DFT results

[DFT-HSE06] MoNpSr2O6 (space group P21/c, No. 14): calculated least direct gap = 1.49 eV
[DFT-HSE06] Sn2P2S6 (space group Pc): calculated least direct gap = 2.90 eV, calculated band gap with spin-orbit coupling = 2.78 eV, calculated least direct gap with spin-orbit coupling = 2.87 eV
[r2SCAN+rVV10] C11H12Cl2N2OS2 (space group P-1, No. 2): calculated least direct gap = 3.10 eV
[DFT-HSE06] Rh5FrS8 (space group C2/m, No. 12): calculated least direct gap = 1.71 eV, calculated band gap with spin-orbit coupling = 1.37 eV, calculated least direct gap with spin-orbit coupling = 1.69 eV
[DFT-HSE06] NH5FeP3O10 (space group C2/c, No. 15): calculated least direct gap = 4.20 eV
[DFT-HSE06] TcAg2CsCl8 (space group P-1, No. 2): calculated least direct gap = 0.60 eV
[r2SCAN+U] Na3CoSc3O8 (space group R-3m): calculated least direct gap = 1.77 eV
[DFT-HSE06] GdH3 (space group P63/mmc, No. 194): calculated least direct gap = 0.59 eV [measured: GdH3 (P-3c1): optical gap = 2.55 eV (at an unstated temperature, by optical transmission, on a film)]
[DFT-HSE06] SnUBr6 (space group P-1, No. 2): calculated least direct gap = 2.67 eV
[DFT-HSE06] Sr2Np2O7 (space group P21/m): calculated least direct gap = 2.97 eV
[r2SCAN+rVV10] TaK2CsTe4 (space group I-42m, No. 121): calculated least direct gap = 1.45 eV, calculated band gap with spin-orbit coupling = 1.35 eV
[DFT-HSE06] CuCrZrS4 (space group Imma): calculated least direct gap = 0.88 eV